We ran HSE06 hybrid DFT on RuTaO4 (I41md) and found that its magnitude of the largest Ru magnetic moment within atomic spheres is 0.62 μ_B.
We ran HSE06 hybrid DFT on Re2O3(PO4)2 (Pnma, #62) and found that its magnitude of the largest Re magnetic moment within atomic spheres is 0.26 μ_B.
When Ca5MnBr12 (C2/m, #12) is calculated with HSE06 hybrid DFT, the magnitude of the largest Mn magnetic moment within atomic spheres is 4.59 μ_B.
When LiTl2RuCl6 (P-3m1, #164) is calculated with HSE06 hybrid DFT, the magnitude of the largest Ru magnetic moment within atomic spheres is 0.75 μ_B.
When 9R-cesium nickel trifluoride is calculated with HSE06 hybrid DFT, the magnitude of the largest Ni magnetic moment within atomic spheres is 1.76 μ_B. Experiment gives CsNiF3 (P63/mmc) an ordered moment of 2.26 μB (for Ni, neutron diffraction).
We ran HSE06 hybrid DFT on In2ZrNb2S6 (R32, #155) and found that its magnitude of the largest Nb magnetic moment within atomic spheres is 0.21 μ_B and its magnitude of the largest Zr magnetic moment within atomic spheres is 0.14 μ_B.
When CuZnGe2O6 (C2/c, #15) is calculated with HSE06 hybrid DFT, the magnitude of the largest Cu magnetic moment within atomic spheres is 0.77 μ_B.
When K3Ca2VF9 (P-3m1, #164) is calculated with HSE06 hybrid DFT, the magnitude of the largest V magnetic moment within atomic spheres is 2.27 μ_B.
When MgMn2O4 (P21) is calculated with HSE06 hybrid DFT, the magnitude of the largest Mn magnetic moment within atomic spheres is 3.34 μ_B.
When TaVCSe2 (P3m1) is calculated with HSE06 hybrid DFT, the magnitude of the largest V magnetic moment within atomic spheres is 0.80 μ_B.
We ran HSE06 hybrid DFT on Fe3B7O13I (F-43c) and found that its magnitude of the largest Fe magnetic moment within atomic spheres is 3.45 μ_B.
When Cs2PbMnCl6 (Fm-3m) is calculated with HSE06 hybrid DFT, the magnitude of the largest Mn magnetic moment within atomic spheres is 4.47 μ_B.
We ran HSE06 hybrid DFT on Rb2Fe2O(AsO4)2 (Pnma, #62) and found that its magnitude of the largest Fe magnetic moment within atomic spheres is 3.99 μ_B and its magnitude of the largest O magnetic moment within atomic spheres is 0.14 μ_B.
We ran HSE06 hybrid DFT on Cs2IrBr2F4 (I4/mmm, #139) and found that its magnitude of the largest Ir magnetic moment within atomic spheres is 0.55 μ_B.
When LiCrGe2O6 (P21/c, #14) is calculated with HSE06 hybrid DFT, the magnitude of the largest Cr magnetic moment within atomic spheres is 2.42 μ_B. In experiments on it, the ordered moment is 2.33 μB (for Cr).
When Co6OF11 (Cm, #8) is calculated with HSE06 hybrid DFT, the magnitude of the largest Co magnetic moment within atomic spheres is 2.87 μ_B and the magnitude of the largest O magnetic moment within atomic spheres is 0.36 μ_B.